Simulation summary

* Nb₂CSn MAX phase (space group P6₃/mmc), antimony on the tin site, 25% Sb: PBEsol density of states within about 0.4 eV of the Fermi level 0.487 states/eV per atom
* orthorhombic TiW (010) surface (space group Cmmm), 9.1 Å film: PBEsol work function 4.2 eV
* InGa3Al2N6 (space group Cm): PBEsol lattice constant a 11.82 Å, lattice constant b 3.209 Å, lattice constant c 7.655 Å
* hexagonal manganese diboride (space group P6/mmm): MACE-MPA-0 (machine-learned potential) (remark: not the ground state) volume 7 Å³/atom; vs experimental value: volume = 7.93 Å³/atom (diffraction)
* Ti5Ge3 (space group P63/mcm), neutral Ge interstitial, 32-atom cell: PBEsol largest shift of a host atom 0.158 Å
* trigonal ordered W₀.₅Mo₀.₅S₂ (space group P3̄m1), iron on the molybdenum site, 1 in 8: PBE+D3(BJ) lattice constant a 3.150 Å, lattice constant c 24.14 Å, mean distance from the doped site to its 6 nearest neighbours 2.324 Å, change in volume per atom -0.272 %
* orthorhombic Fe₂Co (001) surface (space group Fmmm), 18.1 Å film: PBE surface energy 2.5 J/m2
* Ge5SnN8 (space group Pm), neutral Ge vacancy (site 1 of 5), 28-atom cell: AM05 net spin moment of the cell 4 μB, largest spin moment on one atom 0.955 μB
* orthorhombic Ta₂W (100) surface (space group Fmmm), 4.8 Å film: PBEsol work function 3.7 eV
* monoclinic manganese(II) tungstate (space group P2/c), molybdenum on the tungsten site, 1 in 4: LAK net spin moment of the cell 20 μB, largest spin moment on one atom 4.410 μB
* CuZnAsBr (space group R3m), sheet, 1 layer: r²SCAN computed band gap 0.0 eV
* orthorhombic In₃Ga₃PAs₅ (space group Pmm2), neutral vacant arsenic site (site 2 of 3), 24-atom cell, from the pure elements: PBEsol defect formation energy 2.5 eV
* trigonal Pt₃SSe₃Te₂ (space group P3m1), antimony on the selenium site (site 3 of 3), 1 in 12: optB88-vdW density of states within about 0.4 eV of the Fermi level 0.304 states/eV per atom
* matlockite-type SrFBr (100) surface (space group P4/nmm), 4.2 Å film: PBE0@PBE computed smallest direct gap 6.642 eV
* B2 TiRu, scandium on the titanium site, 1 in 16: PBE density of states within about 0.4 eV of the Fermi level 0.282 states/eV per atom
* tetragonal YScN₂ (110) surface (space group P4/mmm), 11.8 Å film: r²SCAN ionization energy 3.3 eV
* L12 Ni₃Fe (111) surface (space group Pm3̄m), 6.1 Å film: revPBE density of states within about 0.2 eV of the Fermi level 0.922 states/eV per atom, spin polarisation near the Fermi level -67.56 %, largest spin moment on one atom 3.018 μB
* trigonal Cd₃SSe₂ (space group P3̄m1), indium on the cadmium site (next to 6 Se), 1 in 12: SCAN density of states within about 0.4 eV of the Fermi level 0.069 states/eV per atom
* orthorhombic calcium chloride (space group Pnnm): PBE (remark: doubtful: it includes the strain energy of another functional's geometry) energy of formation -2.5 eV/atom; vs experimental value: formation enthalpy = -795 kJ/mol (hydrophilite, 298 K)
* Na2Ti2Sb2O (space group I4/mmm): LDA density of states within about 0.4 eV of the Fermi level 0.494 states/eV per atom
* Ga4AsSb3 (space group R3m): r2SCAN+D4 density of states within about 0.4 eV of the Fermi level 0.027 states/eV per atom
* rhombohedral ScZnInO₄ (112̄0) surface (space group R3m), 6.8 Å film: PBEsol ionization energy 5.5 eV
* monoclinic FeC₂N₂Te₂ (space group C2/m), 2D slab, 2 layers: GLLB-SC (remark: doubtful) mean electron mass 0.69 m_e
* cubic BaTaO₃ (space group Pm3̄m): r²SCAN computed band gap 0.0 eV
* molybdenum, thin film exposing the (111) face, about 10 Å thick, with W for the outermost Mo: PBEsol work function 4.3 eV
* rhombohedral B₄N₃P (space group R3̄m), 2D slab, 3 layers: HSE06@PBE (remark: doubtful) ionization energy 6.5 eV
* tetragonal MnNi₄ (space group I4/mmm): PBEsol (remark: doubtful) lattice constant a 2.421 Å, lattice constant c 17.54 Å, density 9.360 g/cm³, mean distance to the nearest neighbour 2.421 Å, shortest distance between two atoms 2.421 Å
* L12 Pt3Zn (space group Pm-3m): LDA (VWN) (remark: doubtful) mean Fermi velocity 4.060 10⁵ m/s
* trigonal ordered Ta₀.₅Nb₀.₅N (space group P3̄m1), neutral vacant nitrogen site (next to 3 Nb and 3 Ta), 32-atom cell, from the pure elements: PET-OMat-S (machine-learned potential) defect formation energy 2.1 eV
* tetragonal Ba₂ZrSnO₆ (space group P4/mmm), chlorine on the oxygen site (next to 1 Sn and 1 Zr), 1 in 24: HSE06+D3(BJ) (remark: doubtful) net spin moment of the cell 0.250 μB, largest spin moment on one atom 0.022 μB
* trigonal ordered PtS₀.₅Se₁.₅ (space group P3m1), antimony on the selenium site (site 1 of 3), 1 in 12: LDA (remark: doubtful: the average over energy may be far from the value at the Fermi level itself, and can even change the other way) density of states within about 0.4 eV of the Fermi level 0.276 states/eV per atom
* triclinic Y₂TaNbO₈ (space group P1̄): HSE06@PBE computed band gap 4.4 eV